Computed values

Compound, Space group, System, Theory, Remark, Result, lab value
NiBr2, -, "sheet, on the lattice of NiCl2", TPSS, -, theoretical band gap 0.78 eV, -
calcium metasilicate, R-3c, -, MACE-MPA-0 (machine-learned potential), -, energy of formation -2.95 eV/atom, "CaSiO3 (P-1): formation enthalpy -1635 kJ/mol (298 K, Kubaschewski's thermochemical tables)"
gallium phosphide, -, nanosheet, hybrid DFT (HSE06), -, ionization energy 5.81 eV, -
Mn₂PCl, P3m1, -, DFT (LDA), -, net moment 0.04 μB/atom, -
CoZnSnO₄, Imma, -, PBE+U, -, volume 12.0 Å³/atom, -
Rb₂PtC₂, P-3m1, -, r²SCAN+rVV10, -, energy of formation -0.17 eV/atom, -
bismuth tellurochloride, -, nanosheet, PBE+D3, doubtful, electron affinity 4.14 eV, -
Sn7GeO8, Cm, -, rev-vdW-DF2, -, lattice constant a 5.089 Å; lattice constant b 4.612 Å; lattice constant c 23.96 Å; density 6.092 g/cm³; mean distance to the nearest neighbour 2.122 Å; β of the conventional cell 90.76 °, -
SiGe, Cm, -, PET-OMAD-S (machine-learned potential), -, volume 21.2 Å³/atom, -
θ-CuGa₂, -, +1% strain applied along the [110] axis, DFT (PBE), -, theoretical band gap 0.00 eV, -
Bi₃Te₂Se, P3m1, biaxially strained by -1% in the (0001) plane, PBE+D3(BJ), -, lattice constant a 4.318 Å; lattice constant c 23.60 Å; density 8.378 g/cm³; mean distance to the nearest neighbour 3.028 Å; shortest distance from Se to its first shell of neighbours 2.902 Å; longest distance from Se to its first shell of neighbours 2.919 Å, -
WTiO₄, Cmmm, biaxially strained by +0.75% in the (001) plane, DFT (PBE), -, "density of states within about 0.2 eV of the Fermi level 0.628 states/eV per atom; energy relative to the unstrained cell 1.485 meV/atom; mean in-plane stress, positive in tension 2.985 GPa", -
Ru₄Ge₃Si, R3, biaxially strained by +2% in the (0001) plane, DFT (r2SCAN), "doubtful: the k-points may have missed a band edge, or a crossing of bands", theoretical band gap 0.17 eV, -
SnGeS₂, -, "nanosheet, +1.5% in-plane uniaxial strain perpendicular to the shortest lattice vector", DFT (PBE), -, theoretical smallest direct gap 1.458 eV, -
WMoSe₃Te, P3m1, -0.75% strain applied along the [1-100] axis, PBE+D3(BJ), without LO-TO splitting, top optical phonon 344 cm-1, -
SnSb₂Te₄, -, "nanosheet, ε_biax = +2% in plane", HSE06@PBE, "doubtful: the k-points may have missed a band edge, or a crossing of bands", theoretical band gap 0.79 eV, -